Calculated properties

ordered Cd$_{0.5}$Hg$_{0.5}$SnS$_{2}$ in No. 121 / r2SCAN / volume: 29.7 Å³ per atom
TaPtCu$_{2}$ in No. 59 / SevenNet-l3i5 (machine-learned potential) / isotropic shear modulus μ (Hill approximation): 48.73 GPa / E$_{VRH}$: 134.5 GPa / ν (Hill average): 0.380 / speed of sound (longitudinal, polycrystalline): 4.147 km s⁻¹ / speed of sound (shear waves, polycrystal): 1.827 km s⁻¹ / θ$_{D}$ from the mean sound velocity: 252.9 K
Au in Fm-3m, -1.2% uniaxial strain along [110] / r2SCAN / volume: 17.5 Å³ per atom; vs experiment: unstrained Au (Fm-3m): volume = 16.88 Å³/atom (293 K, diffraction)
Nb$_{3}$GaN in No. 63, +0.8% isotropic strain within the (001) plane / r2SCAN / longest Nb–neighbour distance in the first coordination sphere: 2.222 Å / out-of-plane strain normal to (001): -0.573 %
LuNi2 Laves phase in Fd-3m / optPBE-vdW / density of states N(E) averaged over approximately E$_{F}$ ± 0.2 eV: 0.658 states/eV per atom
Pt3Al in Pm-3m, +1.6% biaxial strain in the (110) plane / PBEsol / density of states N(E) averaged over approximately E$_{F}$ ± 0.2 eV: 0.675 states/eV per atom / average Fermi velocity: 3.815 10⁵ m/s / strain energy: 10.06 meV atom⁻¹ / avg. in-plane stress (+ = tension): 6.714 GPa
Au$_{2}$Cu in No. 65 / LAK (remark: doubtful: it includes the strain energy of another functional's geometry) / relative energy E$_{rel}$ (reference: I4/mmm ordering): 29.62 meV atom⁻¹
NiGaSi$_{2}$O$_{6}$ in No. 146, R3 ordering, 23% unlike pairs / r2SCAN / volume: 10.1 Å³ per atom
NbIr2Co in Amm2 / r2SCAN / formation energy from the elements: -0.45 eV atom⁻¹
Nb$_{4}$W$_{5}$ in No. 12 / SOGGA11 / density of states N(E) averaged over approximately E$_{F}$ ± 0.2 eV: 0.512 states/eV per atom
Ag$_{4}$CuIn in No. 216 / HSE06 (remark: doubtful: it includes the strain energy of another functional's geometry) / formation energy from the elements: 0.20 eV atom⁻¹
C$_{10}$H$_{12}$N$_{2}$ in No. 14, at 1 GPa / r²SCAN+D3(BJ) / volume: 7.9 Å³ per atom; vs experiment: C10H12N2 (P21/c) at ambient pressure: volume = 9.28 Å³/atom (298 K, diffraction)
Ba$_{2}$AuO$_{2}$Br in No. 166 / vdW-DF (remark: doubtful) / direction-averaged hole mass m$_{h}$ (harmonic mean): 4.211 m_0
Pt2NiAgCo8 in P2/m / HSE06 / density of states N(E) averaged over approximately E$_{F}$ ± 0.4 eV: 0.270 states/eV per atom / spin polarisation near the Fermi level: -41.05 % / maximum local spin moment: 2.287 μB
HfSi5N8 in I-4 / vdW-DF3-opt2 / formation energy from the elements: -1.15 eV atom⁻¹
Fe6In2SnSb in P-6m2, spins ferromagnetic / optB88-vdW / density of states N(E) averaged over approximately E$_{F}$ ± 0.4 eV: 0.945 states/eV per atom / spin polarisation near the Fermi level: -50.47 % / maximum local spin moment: 2.538 μB
Y$_{2}$Pt$_{3}$PdAl$_{2}$ in No. 156, under uniaxial strain of -1% in the [0001] direction / r2SCAN / cell parameter a: 4.329 Å / lattice parameter c: 9.161 Å / density: 10.31 g/cm^3 / mean nearest-neighbor separation: 2.684 Å / minimum distance from Pd to its nearest neighbors: 2.630 Å / longest Pd–neighbour distance in the first coordination sphere: 3.062 Å
NbW$_{2}$Mo$_{4}$ in No. 12, under uniaxial strain of -0.8% in the [001] direction / PBEsol / density of states N(E) averaged over approximately E$_{F}$ ± 0.2 eV: 0.489 states/eV per atom / uniaxial stress (+ tensile, − compressive): -2.554 GPa
LiSr$_{2}$AgO$_{4}$ in No. 123 / LDA (remark: doubtful) / direction-averaged hole mass m$_{h}$ (harmonic mean): 1.461 m_0
ScPtCo$_{2}$ in No. 123, ↑↑↓↓ spin order / LDA / density of states N(E) averaged over approximately E$_{F}$ ± 0.4 eV: 1.369 states/eV per atom / maximum local spin moment: 0.898 μB / energy relative to the state initialized with parallel spins: 9.971 meV per Co atom
Al$_{2}$SeSCl$_{2}$ in No. 6, under uniaxial strain of -2.4% in the [010] direction / LDA / direction-averaged hole mass m$_{h}$ (harmonic mean): 0.932 m_0
Rh$_{6}$CoNiAl$_{8}$ in No. 139, +1.5% isotropic strain within the (001) plane / PET-MAD-S 1.6 (machine-learned potential) / volume: 13.1 Å³ per atom
ScBiS3 in R3c, -2% biaxial strain in the (0001) plane / SCAN+rVV10 / direction-averaged hole mass m$_{h}$ (harmonic mean): 0.972 m_0
ordered Mn$_{2}$CoSn$_{0.5}$Si$_{0.5}$ in No. 115 / r2SCAN / magnetic moment: 1.74 μB/atom